Simulation summary

Q: What does r2SCAN0 give for PbTi3O7 (P21/m)?
A: The computed band gap is 4.25 eV.

Q: What does DFT (PBEsol) give for the (100) surface plane of VPt<sub>4</sub> (I4/m) (film thickness 9.2 Å)?
A: The computed band gap is 0.00 eV.

Q: What does HSEsol give for the (100) surface plane of Fr<sub>4</sub>RbBr<sub>5</sub> (Immm) (film thickness 7.7 Å)?
A: The computed band gap is 4.27 eV.

Q: What does DFT (r2SCAN) give for the (100) surface plane of K<sub>2</sub>NaNbSe<sub>4</sub> (I-42m) (film thickness 12.0 Å)?
A: The computed band gap is 1.93 eV.

Q: What does DFT (r2SCAN) give for a slab cut parallel to the (100) plane of RuRh<sub>8</sub> (film thickness ~8 Å, {110}-oriented with respect to the parent cubic axes, Au in place of the outermost Rh)?
A: The computed band gap is 0.00 eV.

Task: estimate the hybrid DFT (HSE06) result for a slab cut parallel to the (101) plane of Mg<sub>2</sub>Y<sub>3</sub>Sc (thickness ≈ 14 Å, indexed as {301} in the underlying tetragonal cell, Li substituted for the outermost Mg).
Answer: computed band gap 0.00 eV

Task: estimate the hybrid DFT (HSE06) result for a (10-10) film of La3In2Ge (about 9 Å thick (on the ordered crystal's own axes), with Mg for the outermost In) (remark: doubtful: the run may have ended in a false, metastable or unconverged electronic or spin state).
Answer: computed band gap 0.00 eV

Task: estimate the mTASK result for RbUO3 (Pm-3m).
Answer: computed band gap 1.43 eV

Q: What does PBEsol+DMFT give for Zr<sub>4</sub>Ni<sub>4</sub>LiAg (P4/m)?
A: The computed band gap is 0.00 eV.

Task: estimate the DFT (PBEsol) result for NaBa3SrTa3O12 (R-3m).
Answer: computed band gap 3.00 eV

Q: What does hybrid DFT (HSE06) give for Bi<sub>3</sub>GaS<sub>3</sub>Se<sub>3</sub> (Pm)?
A: The computed band gap is 1.34 eV.

Q: What does DFT (r2SCAN) give for the (001) surface plane of V<sub>2</sub>MnPd<sub>8</sub> (C2/m) (film thickness 11.7 Å)?
A: The computed band gap is 0.00 eV.

Task: estimate the HISS+SOC result for a (100) film of NbNiAs (about 9 Å thick, with P for the outermost As).
Answer: computed band gap 0.00 eV

Q: What does hybrid DFT (HSE06) give for the (11-20) surface plane of BeHfSi (P6<sub>3</sub>/mmc) (film thickness 5.5 Å)?
A: The computed band gap is 0.00 eV.

Q: What does HSE06+D3 give for VSe<sub>2</sub> (R3m)?
A: The computed band gap is 0.77 eV.

Q: What does DFT-LDA give for the (110) surface of HfTaMn2 (P4/mmm) (8.7 Å film)?
A: The computed band gap is 0.00 eV.

Task: estimate the hybrid DFT (HSE06) result for MgPt<sub>2</sub>Ga (Fmmm).
Answer: computed band gap 0.00 eV

Task: estimate the GLLB-SC result for Be2Zn2STe3 (Pmm2).
Answer: computed band gap 2.58 eV

Q: What does hybrid DFT (HSE06) give for the (11-20) surface plane of SrCaAu<sub>2</sub>Zn<sub>2</sub> (P-3m1) (film thickness 11.3 Å)?
A: The computed band gap is 0.00 eV.

Task: estimate the DFT (r2SCAN) result for TiRuP (P-62m).
Answer: computed band gap 0.00 eV
Experiment gives it a band gap of 0 eV (a metal, no gap).

Q: What does mTASK give for the (11-20) surface plane of BeCdSSe (P3m1) (film thickness 17.1 Å)?
A: The computed band gap is 2.96 eV.

Q: What does HSE12 give for the (010) surface of Ca2GaGeAs (P21/m) (8.3 Å film)?
A: The computed band gap is 0.47 eV.

Task: estimate the hybrid DFT (HSE06) result for BaCaGe (Pnma).
Answer: computed band gap 0.69 eV

Q: What does hybrid DFT (HSE06) give for the (0001) surface plane of EuHg<sub>3</sub> (P6<sub>3</sub>/mmc) (film thickness 5.0 Å) (remark: not the ground state)?
A: The computed band gap is 0.00 eV.